With r²SCAN, we obtain for the La-Rh-Pd compound La3RhPd (space group R3) a ΔEf of -0.68 eV per atom. Calculations on NaV2O4 (space group Pmmn) with r2SCAN+U yield a shear modulus of 43 GPa and an elastic modulus (E) of 109 GPa. With HSE06, we obtain for Cd2SbAs2Cl (space group C2/c) a theoretical direct band gap of 2.06 eV. Calculations on Sr3Ta4O12 (strontium tantalum oxide) (space group Im-3) with r²SCAN yield a mean atomic volume of 13.4 Å³/atom. With r²SCAN, we obtain for a (01-12)-oriented surface of PbCdF6 (lead cadmium fluoride) (space group R-3) a valence band maximum below the vacuum level of 10.05 eV. Calculations on B2 FeTi with the RPA on the bulk modulus (on r2SCAN's orbitals) yield a bulk modulus K calculated within the RPA of 199 GPa. With r²SCAN, we obtain for NbVO4 (niobium vanadium oxide) (space group Pbcn) a mean atomic volume of 10.7 Å³/atom. With r2SCANh, we obtain for Mg5Te4S (space group Immm) a theoretical direct band gap of 1.29 eV, a mass density of 4.51 g/cm^3 and an energy relative to the most stable decomposition products of 108 meV per atom. Calculations on Sc2Co2O3Se2 (space group Immm) with r2SCAN+U yield a maximum atomic magnetic moment μ_max of 2.41 μ_B, a spontaneous magnetization of 0.00 T and a magnetic energy difference ΔE = E_other − EFM (lowest-energy other order) of -53 meV per magnetic atom. With PBEsol+DMFT at 600 K with a fixed double counting, we obtain for the Sc-Ni-Ru compound ScNiRu (space group Imma) a proportion of states on the magnetic ions at the poorer edge of the DMFT band gap, defined as 0 if the gap is absent or set by a broad band of 0.00 %. Calculations on the (110) surface of ZnInAlO4 (space group Cmcm) with r²SCAN yield a specific surface energy of 1.16 J/m^2. Calculations on a (010)-oriented surface of Hf3ZnO (hafnium zinc oxide) (space group Cmcm) with r²SCAN yield a specific surface energy of 1.59 J/m^2. Calculations on Na4CrO5 (sodium chromium oxide) (space group P1) with r2SCAN+U yield a mean atomic volume of 14.4 Å³/atom. Calculations on Sr4As2O (space group I4/mmm) with r2SCAN+rVV10 yield a ΔEf of -1.88 eV per atom. Calculations on CaAl2O4 (monocalcium aluminate) (space group P6322) with r²SCAN yield a mean atomic volume of 13.3 Å³/atom. When CaAl2O4 (P21/c) is measured, the volume is 12.76 Å³/atom (diffraction). Calculations on HfSi2O6 (space group C2/c) (temperature: 300) with Boltzmann equation in PET-MAD, on a structure that the potential relaxed and DFT didn't yield an off-diagonal share of the lattice thermal conductivity at 300 K in an MLIP-based BTE calculation of 3.00 %, a four-phonon scattering fraction for heat-carrying phonons at 300 K (BTE, MLIP) of 12.0 %, a Λ50 at 300 K (phonon BTE, MLIP) of 35.9 nm, a MLIP lattice thermal conductivity in the a direction at 300 K from the phonon BTE of 7.36 W m-1 K-1, a phononic thermal conductivity κph parallel to the crystallographic b axis at 300 K from the BTE with a machine learning potential (MLP) of 7.80 W m-1 K-1 and a lattice thermal conductivity κL in the c direction at 300 K from the phonon BTE with a machine learning interatomic potential of 12.44 W m-1 K-1. Calculations on C15 BiAu2 with r2SCAN+D4 yield a mean atomic volume of 21.3 Å³/atom. As measured, it has a volume of 20.87 Å³/atom (diffraction). Calculations on the Zr-Cu-Ga compound ZrCuGa (space group P63/mmc) with r²SCAN yield a shear modulus of 74 GPa and an elastic modulus (E) of 187 GPa. Calculations on NH4Ni(HCO2)3 (space group P63) with r2SCAN+rVV10 yield a maximum atomic magnetic moment μ_max of 1.67 μ_B, a spontaneous magnetization of 0.00 T and a magnetic energy difference ΔE = E_other − EFM (lowest-energy other order) of -14.1 meV per magnetic atom. Calculations on Ag2SiS3 (space group Cmc21) with r²SCAN yield a shear modulus of 15 GPa and an elastic modulus (E) of 41 GPa. Calculations on layered lithium niobite (plane: (0 0 1), along: 1 0 0) with r²SCAN yield an ideal shear stress τ_max of 6.6 GPa and a shear strain corresponding to the ideal shear strength of 18 %. Calculations on Co2As2O5 (space group C2/c) with r2SCAN+U yield a maximum atomic magnetic moment μ_max of 2.55 μ_B, a spontaneous magnetization of 0.00 T and a magnetic energy difference ΔE = E_other − EFM (lowest-energy other order) of -5 meV per magnetic atom. With r2SCAN+rVV10, we obtain for CrCl2F (space group C2/m) a bulk elastic modulus of 24 GPa. Calculations on beta-lithium phosphate with diffusion Monte Carlo on cohesion (with LDA's fixed nodes) yield a diffusion Monte Carlo cohesive energy of 5.07 eV per atom.